Simulation summary

formula	space group	system	expt.	theory	remark	result
GeCrTe3	-	V substituting for Cr in a sheet, 16.7% V	-	HSE06	doubtful	computed largest Eg near the Fermi energy 1.070 eV
MgZn2O3	P21	-	MgZn2O3 (alloy, P63mc): band gap 3.99 eV (film, optical transmission)	PBEsol+D3	-	computed largest Eg near the Fermi energy 1.342 eV; computed HOMO-LUMO gap 1.342 eV
zinc-blende indium monophosphide	F-43m, cubic	As incorporated on the P sublattice, site fraction 1/16	undoped InP (F-43m): band gap 1.35 eV (300 K)	HSE06@PBE	-	computed largest Eg near the Fermi energy 1.030 eV; computed HOMO-LUMO gap 1.030 eV
Mg3ZnO4	Cmmm	Bi substituting for Mg (site 1 of 2), 1 in 18	-	PBEsol	-	computed largest Eg near the Fermi energy 2.464 eV; computed HOMO-LUMO gap 0.000 eV
Al2PCl2Br	P2/m	Zr substituting for Al (next to 2 Br, 1 Cl and 1 P), 1 in 8	-	LDA	-	computed largest Eg near the Fermi energy 1.272 eV; computed HOMO-LUMO gap 0.000 eV
Mo1 S6 W2	-	two-dimensional structure	-	HSE03	-	computed largest Eg near the Fermi energy 2.082 eV; computed HOMO-LUMO gap 2.082 eV
As7 Ga2 In6 P1	Pm, monoclinic	-	-	r2SCAN	-	computed largest Eg near the Fermi energy 0.230 eV; computed HOMO-LUMO gap 0.230 eV
Ga1 In1 Se2	P-6m2, hexagonal	Pb incorporated on the In sublattice, site fraction 1/8	-	HSE06	-	computed largest Eg near the Fermi energy 0.225 eV; computed HOMO-LUMO gap 0.000 eV
C5 Si4 Sn1	R3m, rhombohedral	-	-	r2SCAN	-	computed largest Eg near the Fermi energy 1.101 eV; computed HOMO-LUMO gap 1.101 eV
Cd3 Mg3 Se1 Te5	P3m1, trigonal	-	-	r2SCAN	-	computed largest Eg near the Fermi energy 1.201 eV; computed HOMO-LUMO gap 1.201 eV
4H-carborundum	-	neutral native Si interstitial, periodic cell with 32 atoms	undoped SiC (4H, P63mc): band gap 3.3 eV	LAK	-	computed largest Eg near the Fermi energy 0.588 eV; computed HOMO-LUMO gap 0.000 eV
NaMnO2 (sodium manganese(III) oxide)	P-1, triclinic	neutral Na vacancy, periodic cell with 32 atoms	-	HSEsol	-	computed largest Eg near the Fermi energy 1.538 eV; computed HOMO-LUMO gap 0.847 eV; net μ_spin per cell 1 μ_B; maximum spin magnetic moment on a single atom 3.714 μ_B
Al1 Ga1 O3	P1, triclinic	neutral Ga vacancy (4-fold site), periodic cell with 30 atoms	Al1 Ga1 O3 (alloy, R-3c): band gap 6.45 eV (film, XPS energy-loss onset)	HSE06@PBE	-	computed largest Eg near the Fermi energy 2.764 eV; computed HOMO-LUMO gap 0.215 eV; net μ_spin per cell 3 μ_B; maximum spin magnetic moment on a single atom 0.443 μ_B
Al1 B1 N1 P1	P-6m2, hexagonal	Ti incorporated on the Al sublattice, doped with 12.5% titanium, biaxially strained by +1.5% in the ordered crystal's own (0001) plane	-	PBE+D3(BJ)	-	computed largest Eg near the Fermi energy 0.536 eV; computed HOMO-LUMO gap 0.000 eV
Si1 Sn1	F-43m, cubic	-	-	PW91	-	computed largest Eg near the Fermi energy 0.593 eV; computed HOMO-LUMO gap 0.593 eV
S1 Se1 Zn2	P3m1, trigonal	-	-	PBE0	-	computed largest Eg near the Fermi energy 3.312 eV; computed HOMO-LUMO gap 3.312 eV